formula & symmetry & system & experimental value & method & remark & maximum zone-center phonon frequency (no LO-TO splitting) [cm-1] \\
\hline
2H-carborundum & P6$_{3}$mc, No. 186 & - & SiC (3C (zinc blende), F-43m): highest zone-centre phonon 797.5 cm⁻¹ (292 K, FTIR reflectance) & PBE & without LO-TO splitting & 813 \\
SnCu$_{2}$Li$_{2}$S$_{4}$ & I$\bar{4}$2m, No. 121 & - & - & PET-OMat-S (machine-learned potential) & without LO-TO splitting & 413 \\
tetragonal BaTiO3 & P4mm & +2.4% uniaxial strain along [001], other dimensions held & unstrained BaTiO3 (P4mm): highest zone-centre phonon 515 cm⁻¹ (single crystal, Raman) & PBE & without LO-TO splitting & 606 \\
PbGe & F$\bar{4}$3m, No. 216 & - & - & LDA & without LO-TO splitting & 189 \\
ScGaO$_{3}$ & R3, No. 146 & - & - & MACE-MPA-0 (machine-learned potential) & without LO-TO splitting & 626 \\
MoCaSr$_{2}$O$_{6}$ & Fm$\bar{3}$m, No. 225 & - & - & PET-OMat-S (machine-learned potential) & without LO-TO splitting & 805 \\
WSnO$_{5}$ & I4mm, No. 107 & - & - & CHGNet 0.3.0 (machine-learned potential) & without LO-TO splitting & 930 \\
NaKH$_{2}$ & P4/mmm, No. 123 & applied [110]–[001] shear of +3% & - & BLYP+D3(BJ) & without LO-TO splitting & 914 \\
NiSi2 & Fm-3m & - & - & PBEsol & without LO-TO splitting & 330 \\
Cr2Mn2C & P4/mmm & - & - & PET-OMat-S (machine-learned potential) & without LO-TO splitting & 786 \\
ReSTe & R3m, No. 160 & - & - & PBE+D3(BJ) & without LO-TO splitting & 377 \\
AlInAsSb & R3m, No. 160 & uniaxially strained by -1.5% along [0001], zero transverse strain & - & PBE & without LO-TO splitting & 339 \\
CdHgSe$_{2}$ & P3m1, No. 156 & applied [1$\bar{1}$00]–[0001] shear of +1.5% & - & PET-OMAD-S+D3(BJ) (machine-learned potential) & without LO-TO splitting & 192 \\
Al$_{2}$GaF$_{9}$ & P4/mmm, No. 123 & - & - & SevenNet-l3i5 (machine-learned potential) & without LO-TO splitting & 690 \\
In$_{2}$SeS & P3m1, No. 156 & pressurized to 4.5 GPa & - & PBE+D3(BJ) & without LO-TO splitting & 300 \\
Al$_{4}$P$_{2}$AsSb & Pmm2, No. 25 & uniaxial strain ε = +1.5% along [100] & - & PBE & without LO-TO splitting & 387 \\